| Compound | Symmetry | System | lab value | Method | Remark | Result |
|---|---|---|---|---|---|---|
| BaTa2As2O11 | R-3m, rhombohedral | Nb_Ta, Nb doping level: 25% | - | HSEsol | - | calculated largest spacing between adjacent energy levels near the Fermi level 4.021 eV; calculated gap between the highest occupied and lowest unoccupied levels 4.021 eV |
| Y3Sc4N7 | R-3m, rhombohedral | Ti_Y (site 1 of 2), sublattice concentration 1/9 | - | r2SCAN+D3(BJ) | - | calculated largest spacing between adjacent energy levels near the Fermi level 0.293 eV; calculated gap between the highest occupied and lowest unoccupied levels 0.000 eV |
| Tl4Br3At | Cmmm, orthorhombic | Zn_Tl (next to 2 At and 4 Br), sublattice concentration 1/16 | - | RS-DDH | doubtful | calculated largest spacing between adjacent energy levels near the Fermi level 1.325 eV |
| NaAuPbTe2 | P-1, triclinic | - | - | HSE06 | - | calculated largest spacing between adjacent energy levels near the Fermi level 1.526 eV; calculated gap between the highest occupied and lowest unoccupied levels 1.526 eV |
| ScAu3O6 | P-1, triclinic | Pb_Au (site 2 of 3), Pb doping level: 4.76% | - | PBEsol | - | calculated largest spacing between adjacent energy levels near the Fermi level 0.625 eV; calculated gap between the highest occupied and lowest unoccupied levels 0.204 eV |
| GeS2 | I-42d, tetragonal | - | GeS2 (phase not stated): band gap = 3.4 eV | HISS | - | calculated largest spacing between adjacent energy levels near the Fermi level 4.277 eV; calculated gap between the highest occupied and lowest unoccupied levels 4.277 eV |
| KYIn2Cl6 | R3, rhombohedral | - | - | HSE06 | - | calculated largest spacing between adjacent energy levels near the Fermi level 4.679 eV; calculated gap between the highest occupied and lowest unoccupied levels 4.679 eV |
| Sc3AlO6 | R-3, rhombohedral | S_O (site 2 of 2), sublattice concentration 1/24 | - | HSE06 | - | calculated largest spacing between adjacent energy levels near the Fermi level 5.157 eV; calculated gap between the highest occupied and lowest unoccupied levels 5.157 eV |
| MgGeNb2O8 | Cm | Sn substituting for Nb (site 2 of 2), 1 in 8 | - | HSE06 | doubtful | calculated largest spacing between adjacent energy levels near the Fermi level 2.495 eV |
| Ag2Ga2STe3 | C2 | Sb substituting for Te (site 1 of 2), 1 in 12 | - | HISS | doubtful | calculated largest spacing between adjacent energy levels near the Fermi level 0.794 eV |
| Ruddlesden-Popper Sr2TiO4 | I4/mmm, tetragonal | - | band gap = 3.25 eV (powder, photoelectrochemical photocurrent spectrum) | MN15 | - | calculated largest spacing between adjacent energy levels near the Fermi level 5.302 eV; calculated gap between the highest occupied and lowest unoccupied levels 5.302 eV |
| Mg2Pb4S3Se3 | P1 | - | - | LDA | - | calculated largest spacing between adjacent energy levels near the Fermi level 0.565 eV; calculated gap between the highest occupied and lowest unoccupied levels 0.565 eV |
| ZnPSeS2 | - | neutral Se_S in a sheet, 30-atom simulation cell | - | HSE06 | - | calculated largest spacing between adjacent energy levels near the Fermi level 2.923 eV; calculated gap between the highest occupied and lowest unoccupied levels 2.923 eV |
| β-Ga2Se3 | - | Cr_Ga (site 2 of 2), sublattice concentration 1/12 | undoped Ga2Se3 (β, Cc): band gap = 1.98 eV (300 K, electrical) | CAM-B3LYP | - | calculated largest spacing between adjacent energy levels near the Fermi level 4.035 eV; calculated gap between the highest occupied and lowest unoccupied levels 4.035 eV; total magnetization of the cell 3 μ_B; maximum spin magnetic moment on a single atom 3.027 μ_B |
| MgCdZn4Te6 | P1, triclinic | neutral H_i, 36-atom simulation cell | - | HSE06 | - | calculated largest spacing between adjacent energy levels near the Fermi level 1.218 eV; calculated gap between the highest occupied and lowest unoccupied levels 0.763 eV; total magnetization of the cell 1 μ_B; maximum spin magnetic moment on a single atom 0.140 μ_B |
| BaTi2HfO6 | Pmn21, orthorhombic | Y_Ba, sublattice concentration 1/4 | - | r2SCAN | - | calculated largest spacing between adjacent energy levels near the Fermi level 0.212 eV; calculated gap between the highest occupied and lowest unoccupied levels 0.000 eV |
| RbPt2Se3 | R-3m, rhombohedral | - | - | HSE06 | - | calculated largest spacing between adjacent energy levels near the Fermi level 1.724 eV; calculated gap between the highest occupied and lowest unoccupied levels 1.724 eV |
| Sr2SnO4 | P42/ncm, tetragonal | - | Sr2SnO4 (Cmce): optical gap = 4.6 eV (roughly, at an unstated temperature, by optical absorption) | CAM-B3LYP | - | calculated largest spacing between adjacent energy levels near the Fermi level 7.779 eV; calculated gap between the highest occupied and lowest unoccupied levels 7.779 eV |
| CuIn4AlSe8 | P-42m, tetragonal | S_Se (next to 1 Cu and 2 In), sublattice concentration 1/16 | - | GW (G₀W₀@r2SCAN) | - | calculated largest spacing between adjacent energy levels near the Fermi level 0.839 eV; calculated gap between the highest occupied and lowest unoccupied levels 0.839 eV |
| hexagonal perovskite Ba5Nb4O15 | - | - | band gap = 3.85 eV (layered perovskite) | SCAN | - | calculated largest spacing between adjacent energy levels near the Fermi level 3.188 eV; calculated gap between the highest occupied and lowest unoccupied levels 3.188 eV |
| ordered Ba0.5Ca0.5S | P63/mmc, hexagonal | Na_Ca, sublattice concentration 1/8 | - | r2SCAN+SOC | - | calculated largest spacing between adjacent energy levels near the Fermi level 2.489 eV; calculated gap between the highest occupied and lowest unoccupied levels 0.000 eV |
| Cs2SnCl4Br2 | I4/mmm, tetragonal | - | - | HSE06 | - | calculated largest spacing between adjacent energy levels near the Fermi level 3.485 eV; calculated gap between the highest occupied and lowest unoccupied levels 3.485 eV |
| InAl3BAs5 | R3m, rhombohedral | Ga_In, sublattice concentration 1/4 | - | HSE12s | - | calculated largest spacing between adjacent energy levels near the Fermi level 0.485 eV; calculated gap between the highest occupied and lowest unoccupied levels 0.485 eV |
| Ag3AsS4 | Pmn21, orthorhombic | - | - | sX-LDA | - | calculated largest spacing between adjacent energy levels near the Fermi level 1.472 eV; calculated gap between the highest occupied and lowest unoccupied levels 1.472 eV |